CdZnSSe (No. 156), biaxial ε$_∥$ = +2.4%, (0001) plane by SevenNet-0 (machine-learned potential) → volume 25.6 Å³ per atom
Sr2TiSnO6 (I4/m), +0.5% biaxial strain in the (001) plane by rigid-ion Morse (force field) (remark: doubtful) → volume 12.8 Å³ per atom
boron phosphide, isolated sheet by r2SCAN+rVV10 → electron affinity 4.19 eV
Ga$_2$AsBi (No. 160) by DFT (PBE) → density of states within about 0.2 eV of the Fermi level 0.134 states/eV per atom, Drude plasma energy (along c) 1.115 eV, resistivity times mean free path, ρλ (mean over directions) 100.9 10⁻¹⁶ Ω m², resistivity times mean free path, ρλ (in the basal plane) 79.01 10⁻¹⁶ Ω m², resistivity times mean free path, ρλ (along c) 225.9 10⁻¹⁶ Ω m²
ordered W$_{0.75}$Mo$_{0.25}$ (No. 166) by EAM (force field) → volume 15.9 Å³ per atom
CaCoO2 (P4/mmm), -2% uniaxial strain along [100] by DFT (PBE) → volume 11.7 Å³ per atom
t-tellurium by DFT (PBE) → lattice constant c 5.959 Å, density 6.156 g/cm³ [measured: a = 4.45, c = 5.92 Å (hexagonal), density = 6.25 g/cm³ (hexagonal chains, 298 K)]
Sc$_3$Zn (No. 221) by DFT (PBEsol) → volume 20.4 Å³ per atom
Pd$_3$Sn (No. 187), under biaxial strain of +2.4% in the (0001) plane, other dimensions fixed by DFT (PBE) (remark: doubtful) → density of states within about 0.2 eV of the Fermi level 0.826 states/eV per atom
GaAl$_2$BN$_4$ (No. 156) by DFT (PBEsol) (remark: without LO-TO splitting) → highest zone-center phonon frequency 1095 cm⁻¹
Na$_4$AuBiS$_4$ (No. 12), -3.6% strain applied along the [010] axis by DFT (PBEsol) → longest distance from Bi to its first shell of neighbours 2.753 Å, mean transverse strain 1.237 %
BiF5 (I4/m) by r2SCAN+D3(BJ) (remark: without LO-TO splitting) → highest zone-center phonon frequency 598 cm⁻¹ [measured: highest zone-centre phonon = 618 cm⁻¹ (powder, 293 K, infrared spectroscopy)]
SnSi$_5$C$_6$ (No. 156), biaxial ε$_∥$ = +1.2%, (0001) plane by PBE+D3 → mean electron effective mass 0.42 electron masses
nickel monosilicide (No. 225) by RPBE → calculated band gap 0.00 eV [measured: NiSi (Pnma): band gap = 0 eV (a metal, no gap)]
molybdenum mononitride (No. 194), biaxial ε$_∥$ = -1%, (0001) plane by DFT (LDA) → lattice constant a 2.790 Å, lattice constant c 11.29 Å, density 9.596 g/cm³, mean distance to the nearest neighbour 2.127 Å, shortest distance from Mo to its first shell of neighbours 2.111 Å, longest distance from Mo to its first shell of neighbours 2.172 Å [measured: unstrained MoN (hexagonal): density = 9.18 g/cm³ (theoretical density)]
In$_2$AlP$_3$ (No. 164), P$\bar{3}$m1-type order, 33% pairs of dissimilar atoms by LAK → density of states within about 0.4 eV of the Fermi level 0.334 states/eV per atom
SnHfO$_3$, isolated sheet by HSE06@PBE → calculated band gap 4.66 eV
Au$_2$FeVF$_7$ (No. 74) by PBE+U → net magnetic moment 0.55 μB per atom
Si$_5$C$_3$ (No. 215), biaxial ε$_∥$ = -1.5%, (001) plane by Tersoff (force field) → lowest optical phonon at the zone centre (negative if imaginary) 406.6 cm⁻¹
Hf2ZrNbN4 (Cmmm), -3% uniaxial strain along [001] by DFT (PBE) → density of states within about 0.2 eV of the Fermi level 0.352 states/eV per atom
Zn$_2$InAl$_3$O$_8$ (No. 8), +1% strain applied along the [100] axis by DFT (PBE) → mean electron effective mass 0.28 electron masses
Fe$_3$Co$_3$Ga$_2$C (No. 99), biaxial ε$_∥$ = +1%, (001) plane by DFT (PBE) → lattice constant a 3.809 Å, lattice constant c 7.036 Å, density 8.065 g/cm³, mean distance to the nearest neighbour 2.180 Å, shortest distance from Co to its first shell of neighbours 1.887 Å, longest distance from Co to its first shell of neighbours 1.905 Å
ordered InSe$_{0.5}$S$_{0.5}$ (No. 187) by PET-OMAD-S+D3(BJ) (machine-learned potential) → volume 25.8 Å³ per atom
ThSn$_2$O$_6$ (No. 162) by DFT (PBEsol) (remark: doubtful) → hole mass (harmonic mean over directions) 1.774 m_e